{"formula": "tetragonal Y₂Pd₄SnGe₃", "sg": "P4̄m2", "xc": "r²SCAN", "average volume per atom [Å^3/atom]": 19}
{"formula": "tetragonal Sr₂Pd₃Al₄Ge", "sg": "P4̄m2", "xc": "r²SCAN", "average volume per atom [Å^3/atom]": 20}
{"formula": "monoclinic KTl₂CeCl₆", "sg": "P2₁/c", "xc": "r²SCAN+U", "average volume per atom [Å^3/atom]": 33}
{"formula": "Na3Nd2TmTe6", "sg": "C2/m", "xc": "r²SCAN+rVV10", "average volume per atom [Å^3/atom]": 32}
{"formula": "tetragonal Ti₂Ni₉In", "sg": "P4/mmm", "xc": "r²SCAN", "average volume per atom [Å^3/atom]": 12}
{"formula": "monoclinic ZrNiGe", "sg": "P2₁/m", "xc": "r²SCAN", "average volume per atom [Å^3/atom]": 16}
{"formula": "triclinic C₂₆H₃₂Cl₂MnN₄O₂", "sg": "P1̄", "xc": "r²SCAN+rVV10", "average volume per atom [Å^3/atom]": 9}
{"formula": "triclinic Zn₄Ga₅Al", "sg": "P1̄", "xc": "r²SCAN", "average volume per atom [Å^3/atom]": 17}
{"formula": "Ti3Al", "sg": "Pm-3n", "xc": "r²SCAN", "average volume per atom [Å^3/atom]": 17, "measured": "Ti3Al (P63/mmc): volume = 16.72 Å³/atom (300 K, diffraction)"}
{"formula": "rhombohedral Sc₇BBr₁₂", "sg": "R3̄", "xc": "r²SCAN+rVV10", "average volume per atom [Å^3/atom]": 25}
{"formula": "tetragonal Nb₅W₄Rh", "sg": "P4/mmm", "xc": "r²SCAN", "average volume per atom [Å^3/atom]": 17}
{"formula": "Rb3K2NpO6", "sg": "C2/m", "xc": "r²SCAN", "average volume per atom [Å^3/atom]": 19}
{"formula": "triclinic FeV₅(PO₄)₆", "sg": "P1", "xc": "r²SCAN+U", "average volume per atom [Å^3/atom]": 12}
{"formula": "orthorhombic YNiGeSi", "sg": "Cmcm", "xc": "r²SCAN", "average volume per atom [Å^3/atom]": 17}
{"formula": "tetragonal Sc₅Ru₄Au", "sg": "P4/mmm", "xc": "r²SCAN", "average volume per atom [Å^3/atom]": 17}
{"formula": "orthorhombic CaMgGa₂", "sg": "Pnma", "xc": "r²SCAN", "average volume per atom [Å^3/atom]": 23}
{"formula": "monoclinic CsCeP₄O₁₂", "sg": "P2₁", "xc": "r²SCAN+U", "average volume per atom [Å^3/atom]": 16}
{"formula": "orthorhombic BeHBr", "sg": "Cmc2₁", "xc": "r²SCAN+rVV10", "average volume per atom [Å^3/atom]": 16}
{"formula": "monoclinic KLiFe₂Cl₈", "sg": "C2/m", "xc": "r²SCAN+U+rVV10", "average volume per atom [Å^3/atom]": 27}
{"formula": "Fr2Cu2F7", "sg": "C2/m", "xc": "r²SCAN", "average volume per atom [Å^3/atom]": 18}
{"formula": "ScRhAl", "sg": "Imma", "xc": "r²SCAN", "average volume per atom [Å^3/atom]": 17}
{"formula": "tetragonal CaAg₂Zn₂", "sg": "I4/mmm", "xc": "r²SCAN", "average volume per atom [Å^3/atom]": 20}
{"formula": "monoclinic Zr₃Zn₄Ga₂", "sg": "C2/m", "xc": "r²SCAN", "average volume per atom [Å^3/atom]": 17}
{"formula": "orthorhombic Sr₂BiVO₆", "sg": "Cmc2₁", "xc": "r²SCAN", "average volume per atom [Å^3/atom]": 17}